DFT results

tetragonal KTaN2 (No. 129) by HSE06 → theoretical bandgap energy 1.07 eV; vs measured: KTaN2 (Pbca): band gap = 2.5 eV (powder, diffuse reflectance)
rhombohedral Rb2Au3SiAs (No. 160) by r²SCAN+rVV10 → D_calc 7.40 g/cc, E_coh 3.35 eV per atom, D(EF) 0.07 per eV per atom
tetragonal Mn3AuZn (No. 107) by r²SCAN → largest atomic magnetic moment 3.97 μB, saturation magnetic polarisation Js 0.56 T, Fermi-level spin polarization magnitude 29 %, energy of the lowest non-ferromagnetic order relative to the ferromagnetic state -186 meV per magnetic atom
monoclinic Na2AgVSe4 (No. 7) by r²SCAN+rVV10 → D_calc 4.33 g/cc, energy relative to the most stable decomposition products 43 meV/atom, E_coh 3.46 eV per atom
monoclinic (ClO2)BF4 (No. 9) by r²SCAN+D4 → V/N 12.8 Å3/atom; vs measured: volume = 14.11 Å³/atom (diffraction)
tetragonal LiMgCdIn (No. 119) by r²SCAN, for the best-conducting or the mean polarisation → energy of the first plasmon for the polarisation of highest conductivity or averaged over polarisations 10.81 eV
rhombohedral NaInS2 (No. 166) by HSE06+D3 → total magnetic moment per atom 0.00 μB/atom
monoclinic K2TiS2F2 (No. 12) by r²SCAN+rVV10 → total magnetic moment per atom 0.00 μB/atom
tetragonal vanadium(V) oxide (V2O5) (No. 115) by r²SCAN → theoretical minimum direct energy gap 1.30 eV; vs measured: V2O5 (Pmmn): smallest direct gap = 2.3 eV (powder, diffuse reflectance)
orthorhombic technetium heptafluoride (TcF7) (No. 41) by r²SCAN+rVV10 → ΔHf -1.97 eV per atom
Ti3ON2 (Immm) by r²SCAN → D_calc 5.42 g/cc, energy relative to the most stable decomposition products 39 meV/atom, E_coh 6.60 eV per atom, D(EF) 0.45 per eV per atom
tetragonal Cu2TeI (No. 99) by r²SCAN+rVV10 → V/N 25.1 Å3/atom
rhombohedral LuYBi2O6 (No. 146) by r²SCAN → ΔHf -2.53 eV per atom
BN (R3m) by HSE06 → total magnetic moment per atom 0.00 μB/atom
Sr2AgAuGe2 (P-6m2) by r²SCAN → largest atomic magnetic moment 0.09 μB, saturation magnetic polarisation Js 0.04 T, Fermi-level spin polarization magnitude 59 %, energy of the lowest non-ferromagnetic order relative to the ferromagnetic state 11 meV per magnetic atom
tetragonal RaCaGe (No. 129) by r²SCAN+rVV10 → ΔHf -0.66 eV per atom
trigonal LiTl2IrCl6 (No. 164) by r²SCAN+rVV10 → total magnetic moment per atom 0.00 μB/atom
hexagonal beryllium telluride (BeTe) (No. 186) by r²SCAN → electronic dielectric permittivity εel (r2SCAN meta-GGA) 6.88; vs measured: BeTe (F-43m): electronic permittivity = 6.9
cubic LiHgBi (No. 216) by GGA-PBEsol → e-ph-limited resistivity at room temperature, minimised over current direction 16.48 μΩ·cm, ρ_max/ρ_min over crystal directions 1.00, square-wire resistivity ρ (w = 8 nm, T = 300 K) 64.3 μΩ·cm
SnNb2O6 (R3) by r²SCAN with independent particles and HSE06's gap, where absorption reaches 1 per μm (remark: by direct transitions alone, 0.04 eV above the indirect gap) → photon energy at which the absorption coefficient reaches 1 μm⁻¹ 3.27 eV
cubic K2RhInH6 (No. 225) by HSE06 → ΔHf -0.25 eV per atom
cubic MgRh6Ir (No. 225) by r²SCAN → flat-surface solar absorptance 18 %, plasmonic quality factor −ε1/ε2 at 633 nm 1.34, power reflection coefficient at 633 nm 83 %, visible light transmittance of a film 10 nm thick 14 %, variation of reflectance R with polarisation at 633 nm 0 points, median-to-maximum ratio of the plasma frequencies along the three principal axes 1
orthorhombic RbLuF4 (No. 63) by r²SCAN (remark: without LO-TO splitting) → maximum zone-center phonon frequency (no LO-TO splitting) 537 1/cm
Tl2Zr(BO3)2 (R-3m) by r²SCAN → D_calc 6.45 g/cc, energy relative to the most stable decomposition products 1 meV/atom, E_coh 6.02 eV per atom
trigonal CaBAsO5 (No. 144) by HSE06 → theoretical bandgap energy 5.72 eV
monoclinic YbBe2Si2 (No. 12) by r²SCAN → r2SCAN electron-phonon resistivity at room temperature in the lowest-resistivity direction 16.84 μΩ·cm, r2SCAN electrical resistivity anisotropy ratio (max/min) 1.64, resistivity due to phonon scattering at 77 K, calculated with Ziman's formula 2.39 μΩ·cm, temperature coefficient of resistivity (TCR) due to electron-phonon scattering at room temperature, calculated with r2SCAN 0.413 % per K
rhombohedral Th5Si4Te3 (No. 160) by r²SCAN → D_calc 8.66 g/cc, E_coh 5.63 eV per atom, D(EF) 0.41 per eV per atom
BaGa2GeS6 (P1) by r²SCAN+rVV10 → total magnetic moment per atom 0.00 μB/atom
tetragonal BaBiI (No. 129) by r²SCAN+rVV10 → D_calc 6.80 g/cc, energy relative to the most stable decomposition products 6 meV/atom, E_coh 3.57 eV per atom, D(EF) 0.13 per eV per atom
tetragonal copper iodide (CuI) (No. 129) by r²SCAN+D4 → electron effective mass 0.25 m_e; vs measured: CuI (F-43m): electron mass = 0.33 m_e
La2MgSnO6 (R-3) by r²SCAN → electron density-of-states effective mass 1.59 m_e, m*e along the lightest axis 1.55 m_e, electron effective mass in the heaviest direction 1.87 m_e, splitting between the lowest and next conduction bands at the conduction band minimum 0.06 eV, hole density-of-states effective mass 8.11 m_e, effective hole mass mh* along the direction of smallest mass 1.41 m_e
Heusler Ni2ZrIn (No. 225) by r²SCAN → resistivity ρ at 300 K 44.9 μΩ·cm